Within SevenNet-l3i5+D3(BJ) (machine-learned potential), Ca4MgTe5 (#71) is found to have an elastic Debye temperature θD of 230.2 K.
Within DFT (r2SCAN), hexagonal close-packed K is found to have an elastic Debye temperature θD of 95.14 K. Experimentally, K (phase not stated) has a Debye temperature of 100 K (100 to 300 K, calorimetric, chosen to fit specific heat at 100-300 K).
SrSi2 (#164) was studied in DFT (PBEsol), where its elastic Debye temperature θD equals 379.5 K. In experiments on SrSi2 (P4332), the Debye temperature is 380 K (polycrystal, from elastic constants, quoted from Hashimoto et al.).
SiSn (#51) was studied in PET-OMAD-S (machine-learned potential), where its elastic Debye temperature θD equals 260.9 K.
NiO (P42/mmc) was studied in DFT (r2SCAN), where its elastic Debye temperature θD equals 483.2 K. Experiment gives NiO (Fm-3m) a Debye temperature of 579 K (298 K, from elastic constants, sound velocities).
Within hybrid DFT (HSE06), Hf2Pd2LiAg (#38) is found to have an elastic Debye temperature θD of 289.1 K.
Within DFT (PBEsol), RbCoF6 (#166) is found to have an elastic Debye temperature θD of 177.2 K.
Y2PtZn (P4/mmm) was studied in DFT (PBEsol), where its elastic Debye temperature θD equals 257.2 K.
Zn3Se2Te (P3m1) was studied in DFT (PBEsol), where its elastic Debye temperature θD equals 253.1 K.
Within hybrid DFT (HSE06), Ir2NiAgAl4 (#65) is found to have an elastic Debye temperature θD of 388.8 K.
Within DFT (LDA), VRuIrGa (F-43m) is found to have an elastic Debye temperature θD of 308.8 K.
Within DFT (r2SCAN), ScSe (#187) is found to have an elastic Debye temperature θD of 409.2 K.